WRuCu2 (P4/mmm) by DFT-PBEsol => elastic constant C33 279.4 GPa, elastic constant C44 131.7 GPa, Poisson's ratio (Hill average) 0.362, longitudinal speed of sound in a polycrystal 5.154 km/s, transverse speed of sound in a polycrystal 2.400 km/s, elastic Debye temperature 342.0 K
Ba$_3$Pd$_4$Au$_4$ (I-42m, tetragonal), neutral missing barium atom (v$_{Ba}$), 33 atoms per supercell, pure elements as reference by PET-OMAD-S (machine-learned potential) => defect formation energy 3.0 eV
Al8P5Sb3 (Amm2), Ge substituting for P (site 1 of 4), 1 in 20 by r2SCAN+SOC (remark: doubtful: it includes the strain energy of another functional's geometry) => substitution energy 1.8 eV
Na6OTe2 (P-3m1), (10-10) surface, 5.9 Å film by r2SCAN+D4 => electron affinity 3.4 eV
Cs2PdS2 (Immm), (010) surface, 11.0 Å film by DFT-HSE06 => computed smallest direct gap 1.780 eV
Si2Te, sheet by DFT-HSE06 => ionization energy 4.4 eV
IrCo2Pt (R-3m), (11-20) surface, 7.9 Å film by DFT-r2SCAN => work function 4.7 eV
YB$_6$ (Pm-3m, cubic), barium replacing yttrium (Ba$_{Y}$), substituted fraction x = 1/4 by rev-vdW-DF2 (remark: doubtful: it includes the strain energy of another functional's geometry) => substitution energy 0.0 eV
ZnTe (P6$_4$22, hexagonal) by vdW-DF2 => computed gap between filled and empty levels 0.000 eV
K3F2Br (Immm), (100) surface, 4.3 Å film by HSEsol => electron affinity 0.9 eV
Ge$_2$Mg$_2$Se$_2$STe (Cm, monoclinic) by DFT-r2SCAN => hole mass (harmonic mean over directions) 0.322 m_e, median energy of the optical transitions 3.471 eV, energy of mixing from Ge2Mg2S3Te and Ge2Mg2Se3Te in the Cm structure 8.137 meV/atom
TiAlV2C4 (C2/m), (010) surface, 5.9 Å film by DFT-r2SCAN => surface energy 3.0 J/m2
stannite CuZn$_2$InS$_4$ by DFT-PBEsol => bulk modulus 78 GPa
CsCo$_3$O$_6$ (C2/m, monoclinic), neutral missing cobalt atom (v$_{Co}$) (site 2 of 2), supercell of 30 atoms by DFT-r2SCAN => mean outward shift of the defect site's first shell of neighbours 0.176 Å, largest shift of a host atom 0.251 Å
Nb$_4$CuGaC$_2$ (P-6m2, hexagonal), (11-20) facet, 4.7 Å thick layer by DFT-PBEsol => work function 3.8 eV
AlInGe$_2$O$_7$ (Imma, orthorhombic) by DFT-HSE06 (remark: doubtful: the cell and its end members may not have kept one structure) => energy of mixing from In2Ge2O7 and Al2Ge2O7 in the Fd-3m structure -5.075 meV/atom
Hf$_2$ZrS$_4$Se$_2$, neutral missing zirconium atom (v$_{Zr}$) in a sheet, supercell of 36 atoms by DFT-HSE06 (remark: doubtful: a hybrid seldom loses a moment, so this one has probably kept a false state from its start) => computed widest gap near the Fermi level 1.151 eV, net spin moment of the cell 0.000 μB, largest spin moment on one atom 0.298 μB
Mn$_2$Fe$_2$Co (R-3m, rhombohedral) by DFT-PBEsol (remark: without LO-TO splitting) => top optical phonon 302 cm-1
Y$_4$ZrSi$_3$ (P-31m, trigonal), hafnium replacing zirconium (Hf$_{Zr}$), substituted fraction x = 1/4 by SCAN => density of states within about 0.4 eV of the Fermi level 0.669 states/eV per atom
Fe$_3$GaAl$_2$ (P4/mmm, tetragonal) by PBEsol+DMFT => largest lasting moment of a d shell in the paramagnet 0.641 μB, largest instantaneous moment of a d shell 1.767 μB, mass enhancement of the quasiparticles 1.778
Lu2SiO5 (P21/c), Se substituting for O (site 2 of 5), 1 in 20 by optB86b-vdW => computed widest gap near the Fermi level 3.802 eV, computed gap between filled and empty levels 3.802 eV; vs observed: undoped Lu2SiO5 (C2/c): optical gap = 6.6 eV (8 K)
Ti4AuZn (P4/mmm), (110) surface, 6.4 Å film by DFT-HSE06 (remark: doubtful: it includes the strain energy of another functional's geometry) => surface energy 2.2 J/m2
RhCo2Ni (P4mm), (110) surface, 5.4 Å film by rMS-RPBEl => net moment 1.4 μB/atom
Ti$_5$Pt$_3$ (Cmmm, orthorhombic) by EAM (force field) => volume 16 Å³/atom